First-principles data

At the RPBE level, Cu3Mg(OH)6Cl2 (P-3m1) shows a local spin moment on Cu of 0.61 μB.
At the DFT-HSE06 level, orthorhombic LiCuVO₄ shows a local spin moment on Cu of 0.75 μB. Measurements on it find an ordered moment of 0.31 μB (orthorhombically distorted inverse spinel, single crystal, for Cu, elastic neutron diffraction).
According to HSEsol, CuCd(SeO₃)₂ (P2₁/c) has a local spin moment on Cu of 0.74 μB.
According to DFT-HSE06, green phase BaHo₂CuO₅ (remark: 4f moments left out) has a local spin moment on Cu of 0.71 μB.
According to revPBE, tolbachite (CuCl₂) has a local spin moment on Cu of 0.48 μB. Measurements on it find an ordered moment of 0.5 μB (for Cu, at 2 K, by neutron diffraction, on a powder).
According to HSEsol, Ba₂CuTeO₆ (C2/m) has a local spin moment on Cu of 0.73 μB.
According to r2SCAN+rVV10, BaSm₂CuO₅ (Pnma) (remark: 4f moments left out) has a local spin moment on Cu of 0.63 μB.
According to vdW-DF2, T′-Nd₂CuO₄ (I4/mmm) (remark: 4f moments left out) has a local spin moment on Cu of 0.06 μB. Measurements on it find an ordered moment of 0.46 μB (for Cu, 80 K, neutron powder diffraction).
At the BEEF-vdW level, CuHg(SeO₃)₂ (P2₁/c) shows a local spin moment on Cu of 0.59 μB.
According to r2SCAN+U, CuAl2O4 (Fd-3m) has a local spin moment on Cu of 0.75 μB.
According to DFT-PBEsol, green phase BaY₂CuO₅ has a local spin moment on Cu of 0.54 μB. In experiments on it, the ordered moment is 0.55 μB (orthorhombic Pnma, for Cu, neutron diffraction).
At the r2SCANh level, CuSO4·5H2O (P-1) shows a local spin moment on Cu of 0.80 μB.
At the BLYP level, paramelaconite (Cu₄O₃) shows a local spin moment on Cu of 0.42 μB. When it is measured, the ordered moment is 0.46 μB (single crystal, for Cu, single-crystal neutron diffraction).
At the r2SCAN0 level, spinel CuV₂S₄ shows a local spin moment on Cu of 0.53 μB and a local spin moment on V of 1.75 μB.
According to DFT-PBE, dolerophanite (Cu₂O(SO₄)) has a local spin moment on Cu of 0.51 μB. Experiment gives it an ordered moment of 0.86 μB (monoclinic dolerophanite, for Cu, 1.5 K, neutron powder diffraction).
According to PBE0, triclinic CuWO₄ has a local spin moment on Cu of 0.77 μB. Measurements on CuWO4 (P-1) find an ordered moment of 0.67 μB (triclinic cuproscheelite, for Cu).
According to rVV10, perovskite KCuF₃ (I4/mcm) has a local spin moment on Cu of 0.61 μB. Experimentally, KCuF3 (I4/mcm) has an ordered moment of 0.54 μB (tetragonal polytype, I4/mcm, for Cu).
At the vdW-DF2 level, monoclinic CuO (C2/c) shows a local spin moment on Cu of 0.00 μB. Experiment gives CuO (C2/c) an ordered moment of 0.65 μB (for Cu).
According to DFT-PBE, monoclinic CuF₂ has a local spin moment on Cu of 0.62 μB. Measurements on CuF2 (P21/c) find an ordered moment of 0.75 μB (for Cu, at 1.9 K, by neutron diffraction, on a powder).
At the MS2 level, Ba₂Cu₃O₄Cl₂ (I4/mmm) shows a local spin moment on Cu of 0.68 μB. In the lab, it shows an ordered moment of 0.61 μB (for Cu, 5 K, neutron powder diffraction).
At the revTPSS level, Tl-2212 (Tl₂Ba₂CaCu₂O₈) shows a local spin moment on Cu of 0.00 μB.
At the DFT (LDA) level, Ca₂CuO₃ (Immm) shows a local spin moment on Cu of 0.11 μB. When it is measured, the ordered moment is 0.1 μB (for Cu, approximate value).
According to DFT-HSE06, BaEr₂CuO₅ (Pnma) (remark: 4f moments left out) has a local spin moment on Cu of 0.71 μB.
At the r2SCAN+D4 level, dioptase (CuSiO₃·H₂O) shows a local spin moment on Cu of 0.70 μB.
At the revPBE+D3 level, francisite (BiCu₃O₂(SeO₃)₂Cl) shows a local spin moment on Cu of 0.58 μB.
At the DFT (LDA) level, BaCuB₂O₅ (C2) shows a local spin moment on Cu of 0.57 μB.
At the DFT-HSE06 level, inverse spinel CuFe₂O₄ (Imma) shows a local spin moment on Cu of 0.73 μB and a local spin moment on Fe of 3.99 μB.
According to PBE0, orthorhombic CuGeO₃ has a local spin moment on Cu of 0.76 μB.
According to DFT-PBEsol, CaCuP₂O₇ (P2₁/c) has a local spin moment on Cu of 0.63 μB.
According to r2SCANh, brown phase BaNd₂CuO₅ (remark: 4f moments left out) has a local spin moment on Cu of 0.66 μB.
At the optB86b-vdW level, Cs₂CuCl₄ (Pnma) shows a local spin moment on Cu of 0.49 μB.
At the SCAN level, Y-123 (Ba₂YCu₃O₇) shows a local spin moment on Cu of 0.49 μB.